Q: What does PET-OMat-S (machine-learned potential) give for CoPtNi₆ (Pmm2)?
A: The formation energy is -0.01 eV atom⁻¹.

Task: estimate the GGA-PBE result for PtAgCuCo (Pmmm).
Answer: magnetization M 0.54 μB/atom

Q: What does GGA-PBEsol give for ThCoAl4 (Cmcm)?
A: The formation energy is -0.50 eV atom⁻¹.

Q: What does r²SCAN give for ordered Hg₀.₅Zn₀.₅Al₃ (P4/mmm) (under biaxial strain of +2.4% in the (110) plane)?
A: The average volume per atom is 17.0 A^3/atom.

Q: What does GGA-PBE give for In₃Ga₂AlN₆ (Cm)?
A: The average volume per atom is 13.8 A^3/atom.

Q: What does optB86b-vdW give for TaPtS4 (P2/m)?
A: The DOS near E_F (about ±0.2 eV) is 0.559 states/eV per atom.

Task: estimate the GGA-PBEsol result for Cr3GaB4 (Pmmm) (+1.2% biaxial strain in the (001) plane).
Answer: average volume per atom 8.7 A^3/atom

Q: What does GFN1-xTB (tight binding) give for BN (Fmm2)?
A: The average volume per atom is 9.3 A^3/atom.
As measured, BN (F-43m) has a volume of 5.91 Å³/atom (diffraction).

Task: estimate the PET-OMat-S (machine-learned potential) result for ordered Zr₀.₅Ti₀.₅N (P4/mmm) (uniaxial strain ε = +0.5% along [001]).
Answer: E_strained − E_unstrained 0.387 meV atom⁻¹ and axial stress under uniaxial loading (tensile positive) 2.186 GPa

Q: What does GGA-PBEsol give for Hf₂TiVO₈ (Cm) (+2% (100) biaxial strain, out-of-plane dimension fixed)?
A: The largest local magnetic moment (spin contribution) is 0.722 μB, the E_strained − E_unstrained is 12.08 meV atom⁻¹ and the mean in-plane normal stress in the tension-positive convention is 7.068 GPa.

Q: What does EAM (force field) give for Fe₃Ni₅ (Pm)?
A: The lowest zone-center optical phonon frequency (negative if imaginary) is 86.14 cm-1.

Task: estimate the r²SCAN+SOC result for Ge₂BiSb₃Te₈ (Pm) (under biaxial strain of -2.4% in the (001) plane).
Answer: calculated E_g 0.00 eV